Calculated properties

formula	space group	case	measured	method	remark	result
MgCdSSe (100) surface	Pmn2<sub>1</sub>	4.2 Å film	-	MGGAC	-	theoretical minimum direct band gap 3.844 eV
Pd<sub>8</sub>InAl<sub>2</sub>	C2/m	-	-	GGA-PBEsol	-	heat of formation -0.61 eV/atom
LaPtSbO<sub>6</sub> (11-20) surface	P312	5.3 Å film	-	HSE	-	theoretical minimum direct band gap 2.593 eV
FeSi-type ruthenium monosilicide	-	chromium at the ruthenium position, 1 in 16	-	PET-OMat-S+D3(BJ) (machine-learned potential)	-	substitutional energy 0.84 eV
CoNiGe	Pmc2<sub>1</sub>	-	-	PBEsol+DMFT	-	largest paramagnetic-state d-shell local moment at long times 0.285 Bohr magnetons; maximum equal-time d-shell moment 1.426 Bohr magnetons
Ru3RhAl4	P4/mmm	Cd substituting for Al (next to 4 Rh and 4 Ru), 1 in 16	-	rVV10	-	density of states within about 0.4 eV of the Fermi energy 0.661 states/eV per atom
YbMgGe	Pnma	-	-	r²SCAN	-	density of states within about 0.4 eV of the Fermi energy 4.851 states/eV per atom
scheelite-type lutetium orthovanadate	-	tantalum at the vanadium position, 1 in 4	LuVO4 (I41/amd): optical gap 3.76 eV (at an unstated temperature, by optical absorption, on a single crystal)	HSE	-	theoretical largest spacing between adjacent energy levels near the Fermi level 4.256 eV; theoretical energy gap between occupied and unoccupied states 4.256 eV
MnPdAl<sub>2</sub>	P4/mmm	neutral manganese-on-palladium antisite defect, 32-atom cell, from the pure elements	-	vdW-DF-cx	doubtful: it includes the strain energy of another functional's geometry	formation enthalpy 1.75 eV
infinite-layer SrCuO2	P4/mmm	Bi substituting for Cu, 1 in 8	-	r2SCAN-L	doubtful: the average over energy may be far from the value at the Fermi level itself, and can even change the other way	density of states within about 0.4 eV of the Fermi energy 0.171 states/eV per atom
In<sub>4</sub>GaAl<sub>3</sub>N<sub>8</sub>	Pm	neutral aluminum interstitial, 32-atom cell, from the pure elements	-	GGA-PBEsol	-	formation enthalpy 3.45 eV
Ti<sub>2</sub>Ni<sub>2</sub>GeSi (010) surface	Pmc2<sub>1</sub>	14.0 Å film	-	MACE-MPA-0 (machine-learned potential)	-	surface formation energy 2.14 J m⁻²